Crystal & Symmetry & Functional & Remark & Result & experimental value \\
\hline
lanthanum scandate & P3m1 & DFT-LDA & without LO-TO splitting & top zone-centre optical mode 600 1/cm & - \\
Heusler Ni2MnSn & Fm-3m & TPSS & - & ΔHf -0.2 eV per atom & formation enthalpy = -0.3078 eV/atom (298 K, direct reaction calorimetry) \\